{"compound": "Zn6S2Te3Se", "space_group": "P1", "method": "hybrid DFT (HSE06)", "cell volume per atom [Å^3/atom]": 24.7}
{"compound": "NiSe2", "space_group": "P-3m1", "method": "rVV10", "cell volume per atom [Å^3/atom]": 19.0, "observed": "NiSe2 (Pa-3): volume = 17.65 Å³/atom (diffraction)"}
{"compound": "ordered Hg0.5Zn0.5S", "space_group": "Cm", "method": "hybrid DFT (HSE06)", "cell volume per atom [Å^3/atom]": 22.7}
{"compound": "LiAlSnSe4", "space_group": "Imma", "method": "DFT (r2SCAN)", "cell volume per atom [Å^3/atom]": 23.1}